Simulation summary

1. Sc13Hf15N29 (space group R3m): r²SCAN+rVV10 surface energy weighted by Wulff facet area fractions 0.92 J/m², surface area fraction of the dominant form on the equilibrium crystal shape 78 %, flatness of the minimum-surface-energy crystal shape 6.65, equilibrium crystal shape (ECS) elongation 1, Wulff shape sphericity Ψ 0.53, nanoparticle formation energy (size 5 nm) -1.988 eV atom⁻¹
2. ZrMo₂O₆ (space group P2₁/c, no. 14): r2SCAN meta-GGA heat of formation -2.61 eV atom⁻¹
3. tetragonal iron(II) chromite: r²SCAN+U heat of formation -2.17 eV atom⁻¹ [experiment: FeCr2O4 (chromite, Fd-3m): formation enthalpy = -1444.7 kJ/mol (298 K)]
4. TiW2Au (space group P4/nmm), (001) surface: r2SCAN meta-GGA molecular H₂O adsorption energy (DFT, r2SCAN) -0.23 eV
5. strontium peroxide(10-12) (space group P3₁21, no. 152): r2SCAN meta-GGA (remark: perhaps lowered by a distortion) γ_surf 0.47 J/m²
6. InSb-IV (space group Cmcm), (100) surface: RPBE γ_surf 0.18 J/m²
7. Ag2ZnSiTe4 (space group I-42m): r²SCAN+rVV10 volume per atom 29.5 Å3/atom
8. Ag₂WSe₄ (space group I-42m, no. 121): r2SCAN meta-GGA volume per atom 28.3 Å3/atom
9. ThCr2Si2-type SmIr₂Si₂: r2SCAN meta-GGA (remark: 4f moments left out) magnetization M 0.00 μ_B/atom
10. Cu₃Al₂W₂O₁₂ (space group Pn-3, no. 201): r²SCAN+U ρ_calc 6.97 g cm⁻³, formation energy with respect to competing phases 22 meV atom⁻¹
11. calcite-type ScBO3 (space group R-3c): HSEsol volume per atom 9.8 Å3/atom [experiment: volume = 9.93 Å³/atom (diffraction)]
12. CrVSbO₈ (space group C222₁, no. 20): r²SCAN+rVV10 magnetization M 0.00 μ_B/atom